Computed values

[DFT-LDA] C4H11NO2 (P2_1/c, No. 14), at a pressure of 1.5 GPa: calculated VBM–CBM gap = 5.22 eV
[PET-OMAD-S (machine-learned potential)] Ge1 Si1 Te2 Y4 (Imma, No. 74), ordered Imma structure with 62% unlike-atom pairs: average volume per atom = 26.3 A^3/atom
[rVV10] H2 Mn1 (I4/mmm, No. 139), at a pressure of 5 GPa (remark: not the ground state): magnetic moment per atom = 0.00 Bohr magnetons per atom
[HISS] Ca2 N2 Ni1 (C2/m, No. 12), [010] axis strained uniaxially by +1%: average volume per atom = 15.2 A^3/atom [experimental value: unstrained Ca2 N2 Ni1 (I4/mmm): volume 15.56 Å³/atom (297 K, diffraction)]
[DFT-LDA] As2 Cu1 Sr1 Zn1 (I-4m2, No. 119) (remark: doubtful: it includes the strain energy of another functional's geometry): formation energy = -0.55 eV atom⁻¹
[BEEF-vdW] ordered Pd4Se0.5S0.5 (P-4, No. 81), [100] axis strained uniaxially by +0.8%: density of states N(E) averaged over approximately EF ± 0.2 eV = 0.508 states/eV per atom
[DFT-LDA] Ca8 Co1 (Fm-3m, No. 225), [110] axis strained uniaxially by +0.75%: calculated VBM–CBM gap = 0.00 eV
[HSE06 hybrid DFT] Cr1 Rh6 Y1 (P4/mmm, No. 123): bulk modulus B0 = 222 GPa
[rev-vdW-DF2] BSe (P63/mmc): bulk modulus B0 = 102 GPa
[PET-OMat-S (machine-learned potential)] KNi2S2 (I4/mmm): average volume per atom = 18.1 A^3/atom [experimental value: volume 18.44 Å³/atom (diffraction)]
[HSE06 hybrid DFT] Ag1 Al1 O8 Se2 (C2/m, No. 12), at a pressure of 4 GPa (remark: doubtful): hole eff. mass (directional harmonic avg.) = 4.165 m_e
[DFT (PBEsol)] tetragonal WO3 (P4/ncc, No. 130), [001] axis strained uniaxially by +1.5% (remark: doubtful): 589 nm reflectivity = 28.43 %, refractive index n (λ = 589 nm) = 3.060, k (589 nm) = 0.787, refractive index n (λ = 193 nm) = 1.318, k (193 nm) = 1.039 [experimental value: unstrained WO3 (P21/c): refractive index 2.5 (single crystal, 298 K, mean of principal indices, modified Chaulnes method)]
[MACE-MPA-0 (machine-learned potential)] Co1 Y3 Zn2 (P4/mmm, No. 123): frequency of the lowest Γ-point optical mode (negative values denote imaginary frequencies) = 60.30 cm^-1
[PET-OMat-S (machine-learned potential)] ordered CdS0.6Te0.4 (Imm2, No. 44): frequency of the lowest Γ-point optical mode (negative values denote imaginary frequencies) = 30.47 cm^-1
[r2SCAN+rVV10] Ge1 Ni1 S3 (P-31m, No. 162): magnetic moment per atom = 0.20 Bohr magnetons per atom
[DFT (PBEsol)] MgCdZn4Se6 (P3m1) (remark: doubtful): orientationally averaged electronic relative permittivity εr,∞ = 7.000, polarization-averaged long-wavelength refractive index = 2.646
[DFT (PBEsol)] Br3 Mn1 Tl1 (Pm-3m, No. 221), with the lattice vectors of TlMnCl3: magnetic moment per atom = 0.00 Bohr magnetons per atom
[DFT (PBEsol)] Mg1 Te1 (F-43m, No. 216), at a pressure of 1.5 GPa: hole eff. mass (directional harmonic avg.) = 0.405 m_e
[HSE06 hybrid DFT] Ag1 F5 Rb2 (P4/mmm, No. 123), [100] axis strained uniaxially by -1.5% (remark: doubtful): calculated smallest valence-to-conduction band gap at the same k-point = 0.474 eV
[r2SCAN meta-GGA] L12 TiAl3 (Pm-3m), -3% uniaxial strain along [110], other dimensions held: density of states N(E) averaged over approximately EF ± 0.2 eV = 0.537 states/eV per atom, Fermi velocity averaged over the Fermi surface = 5.409 10⁵ m/s, total energy per atom referenced to zero strain = 11.24 meV/atom, uniaxial tensile stress (negative in compression) = -8.027 GPa
[TASK] InAl4As4Sb (I-4m2), +2.4% biaxial strain in the (001) plane, other dimensions held: hole eff. mass (directional harmonic avg.) = 0.261 m_e
[r2SCAN meta-GGA] MgSiO3 post-perovskite (Cmcm): average electron effective mass = 0.39 m_e
[DFT (PBEsol)] NiWO4 (P2/c), +1% biaxial strain in the (010) plane: average volume per atom = 10.5 A^3/atom [experimental value: unstrained NiWO4 (P2/c): volume 10.65 Å³/atom (diffraction)]
[SevenNet-0 (machine-learned potential)] Ge1 Ru3 Si2 Ta3 (P-62m, No. 189): average volume per atom = 15.3 A^3/atom
[r2SCAN meta-GGA] Ni1 Pt2 Si3 Ti3 (P3m1, No. 156): formation energy = -0.96 eV atom⁻¹
[DFT (PBEsol)] Na2NiCrF7 (Imma), -0.5% biaxial strain in the (001) plane: magnetic moment per atom = 0.45 Bohr magnetons per atom
[DFT (PBEsol)] Al1 Fe2 V1 (P4/mmm, No. 123) (remark: without LO-TO splitting): highest-frequency Γ mode without LO–TO splitting = 418 cm^-1
[SevenNet-l3i5 (machine-learned potential)] Pt1 S6 Se2 Sn3 (C2, No. 5): average volume per atom = 24.2 A^3/atom
[DFT (PBEsol)] Mg3 N6 W2 (I4/mmm, No. 139): density of states N(E) averaged over approximately EF ± 0.4 eV = 0.078 states/eV per atom
[DFT (PBEsol)] Au1 Ni1 S2 (P2/c, No. 13): formation energy = -0.24 eV atom⁻¹
[MS-B86bl] Au4 La1 Zn3 (P4/mmm, No. 123) (remark: doubtful: it includes the strain energy of another functional's geometry): formation energy = -0.41 eV atom⁻¹
[SCAN] Ni1 Pb1 Ti1 (F-43m, No. 216), with the lattice vectors of TiPtPb: magnetic moment per atom = 0.00 Bohr magnetons per atom